CsMnBiCl6 in P312, trigonal was studied in PBEsol, where its Hill-averaged shear modulus GH equals 5.38 GPa, its VRH Young's modulus equals 14.45 GPa, its c11 equals 28.70 GPa, its c12 equals 16.91 GPa, its c13 equals 11.04 GPa and its c33 equals 15.07 GPa.
Within PBEsol, KBa2O6I in R-3, rhombohedral is found to have a volume of 16 Å3/atom.
LuGa2Al2 in I4/mmm, tetragonal (-1% (001) biaxial strain) was studied in r2SCAN (remark: doubtful), where its electronic DOS in a window of about ±0.2 eV centered on the Fermi energy equals 0.351 states/eV per atom.
BaMgAg2Al in I-4m2, tetragonal was studied in PBEsol, where its volume equals 24 Å3/atom.
Within r2SCAN, In5BAlN7 in R3m, rhombohedral is found to have a density ρ of 7.635 g cm⁻³, an avg. NN distance rNN of 2.196 Å, an a-axis lattice constant of 3.139 Å, a lattice constant c of 54.30 Å and an average of the 6 shortest interatomic distances from the B site of 2.043 Å.
Ag3TlZrS4 in P-43m, cubic was studied in PBEsol, where its static εr equals 8.
Within OFR2, NiAuAgSn2 in P3m1, trigonal (fixed PdAuAgSn2 cell) is found to have an electronic DOS in a window of about ±0.2 eV centered on the Fermi energy of 0.339 states/eV per atom.
Within HSEsol+SOC, CoPtPd2Si5 in P3m1, trigonal (uniaxially strained by +1.5% along [0001]) is found to have a volume of 15 Å3/atom.
Sr2Cu2Al in R-3m, rhombohedral (-1.2% (0001) biaxial strain) was studied in PBEsol, where its electronic DOS in a window of about ±0.2 eV centered on the Fermi energy equals 0.665 states/eV per atom and its direction-averaged in-plane stress σip (positive for tension) equals -1.516 GPa.
NbMo2C2 in R-3m, rhombohedral was studied in PBEsol, where its electronic DOS in a window of about ±0.2 eV centered on the Fermi energy equals 0.505 states/eV per atom, its Hill-averaged shear modulus GH equals 133.6 GPa, its VRH Young's modulus equals 348.5 GPa, its c11 equals 529.2 GPa, its c12 equals 164.5 GPa and its c13 equals 197.7 GPa.
Ca5In in C2/m was studied in HSE06, where its lowest optical-branch frequency at the BZ center (negative for an imaginary mode) equals 42.77 cm⁻¹.
Within PBEsol, AgScSeTe in R3m is found to have a Hill-averaged shear modulus GH of 11.91 GPa, a VRH Young's modulus of 33.34 GPa, a c11 of 95.03 GPa, a c12 of 60.17 GPa and a c13 of 43.04 GPa.
Within r2SCAN, TiPt2Al in P4/mmm, tetragonal (remark: without LO-TO splitting) is found to have a maximum zone-center phonon frequency (no LO-TO splitting) of 336 cm⁻¹.
C22H24S4 in P-1, triclinic was studied in HSE06+D3(BJ) (remark: doubtful: the cell isn't fully relaxed), where its calculated band gap equals 2.6 eV.
Within HSE06, Fe2Rh8Zn2SnPb3 in I4/mmm, tetragonal (uniaxially strained by -1.6% along [001]) is found to have a calculated band gap of 0.0 eV.
Within rev-vdW-DF2, mercury(II) cyanamide (HgCN2) in P2_1/c, monoclinic (-1.5% (001) biaxial strain) is found to have a photon energy at which the absorption coefficient reaches 10 μm⁻¹ of 2.881 eV, a reflectance at 589 nm of 19.82 %, a n(589 nm) of 2.605, an extinction coefficient k at 589 nm of 0.010, a n(193 nm) of 2.059 and an extinction coefficient k at 193 nm of 1.243.
CrPt2 in Immm, orthorhombic was studied in r2SCAN+rVV10 (remark: not the ground state; doubtful), where its electronic DOS in a window of about ±0.2 eV centered on the Fermi energy equals 0.824 states/eV per atom and its Fermi velocity averaged over the Fermi surface equals 3.809 10⁵ m/s.
Within HSE06, Na2Li2RhO4 in C2/m, monoclinic is found to have a largest atomic spin magnetic moment of 0.630 μ_B.
Within r2SCAN, Al2Se3 in Pna21 is found to have a density ρ of 4.382 g cm⁻³, an avg. NN distance rNN of 2.411 Å, an a-axis lattice constant of 6.564 Å, a b-axis lattice constant of 11.02 Å, a lattice constant c of 12.19 Å and an average first-shell bond length around the Se site of 2.579 Å. Experiment gives Al2Se3 (defect wurtzite, P63mc) a density of 3.91 g/cm³.
Within AM05, CrGa in Pm-3m, cubic (uniaxially strained by +0.8% along [111]) is found to have a calculated band gap of 0.0 eV.
Within PET-OMat-S (machine-learned potential), KZn4Bi3 in P4/mmm, tetragonal is found to have a c11 of 33.93 GPa, a c12 of 4.01 GPa, a c13 of 13.51 GPa, a c33 of 19.78 GPa and a c44 of -10.31 GPa.
Within PET-OMat-S (machine-learned potential), Sc2CrPd9 in P4/mmm, tetragonal (remark: without LO-TO splitting) is found to have a maximum zone-center phonon frequency (no LO-TO splitting) of 203 cm⁻¹.
ZrCu4Cd in F-43m, cubic was studied in HSE12, where its calculated band gap equals 0.0 eV.
Within r2SCAN, Na2AgCl in Cmcm, orthorhombic is found to have a volume of 24 Å3/atom.
Within PBEsol, Co4Rh in I4/m, tetragonal (pressurized to 8 GPa) is found to have an a-axis lattice constant of 5.555 Å, a lattice constant c of 3.507 Å, a density ρ of 10.39 g cm⁻³, an avg. NN distance rNN of 2.428 Å, a min. Rh–1NN distance of 2.490 Å and a longest center-to-vertex distance in the Rh coordination polyhedron of 2.497 Å.
Within MS2, palmierite-type Ba3Nb2O8 in R-3m, rhombohedral is found to have a volume of 17 Å3/atom. In experiments on Ba3Nb2O8 (R-3m), the volume is 17.29 Å³/atom (diffraction).
Within TASK, InBiSe2 in R3m, rhombohedral (uniaxially strained by +1.5% along [1-100]) is found to have a harmonic average of the effective mass of holes over crystal directions of 0.222 m_e.
Within HSE06, luzonite Cu3AsS4 (pressurized to 1.5 GPa) is found to have a calculated lowest direct bandgap of 1.000 eV. As measured, Cu3AsS4 (I-42m) at ambient pressure has a band gap of 1.2 eV.
MgAsP in C222 (+0.75% shear strain between [001] and [010]) was studied in r2SCAN, where its median energy of optical transitions equals 4.383 eV, its E_strained − E_unstrained equals 0.123 meV atom⁻¹ and its shearing stress equals 0.227 GPa.
C7H10O5 in P21 (at 2 GPa) was studied in r2SCAN+D3(BJ), where its volume equals 8 Å3/atom. Experimentally, C7H10O5 (P21) at ambient pressure has a volume of 8.64 Å³/atom (293 K, diffraction).
Fe2CoNi5 in Pmmm, orthorhombic was studied in PET-OMat-S (machine-learned potential), where its volume equals 11 Å3/atom.
Within vdW-DF, Re3Ge in Pm-3n is found to have a lowest optical-branch frequency at the BZ center (negative for an imaginary mode) of -77.96 cm⁻¹.